DFT (r2SCAN) predicts that PdPtIn2 in P4/mmm has a volume of 18 A^3/atom.

r²SCAN+rVV10 predicts that the (101) facet of In2TeSe4 in I4/m has a surface energy γ of 0.5 J/m².

DFT (r2SCAN) predicts that CsNa3Li12Ge4O16 in I4/m has a volume of 11 A^3/atom.

DFT (r2SCAN) predicts that MoCoGe in F-43m has a density ρ of 8.61 g/cc, a formation energy ΔEcp relative to the most competing phases of 125 meV atom⁻¹, a cohesive energy (E_coh) of 4.74 eV/atom and a D(EF) of 1.06 per eV per atom.

When La4Ti3O12 (R-3) is measured, the band gap is 3.95 eV (powder, diffuse reflectance onset). hybrid DFT (HSE06) predicts that La4Ti3O12 in R-3 has a calculated minimum direct energy gap of 4.57 eV and a calculated SOC-corrected band gap of 4.55 eV.

DFT (r2SCAN) gives the (0001) facet of InHf4S8 in R-3m a surface energy γ of 0.1 J/m².

DFT (r2SCAN) gives the (113) facet of RhIrP in P4/nmm a surface energy γ of 2.1 J/m².

r²SCANh predicts that NiIn14Ge6S28 in P-1 has a volume of 23 A^3/atom.

DFT (r2SCAN) predicts that Lu2ZrN3 in P63/mmc has a modulus of rigidity of 151 GPa and a Young's modulus of 365 GPa.

In the lab, Li4SiO4 (P21/m) shows a density of 2.39 g/cm³ (theoretical density). DFT (r2SCAN) gives Li4SiO4 in Cmcm a density ρ of 2.48 g/cc, a formation energy ΔEcp relative to the most competing phases of -33 meV atom⁻¹ and a cohesive energy (E_coh) of 5.03 eV/atom.

DFT (r2SCAN) predicts that double perovskite Sr2TmSbO6 (remark: 4f moments left out) has a magnetic moment of 0.0 μB/atom.

DFT (r2SCAN) gives Zr19N20 in R-3m a formation enthalpy of -1.9 eV/atom.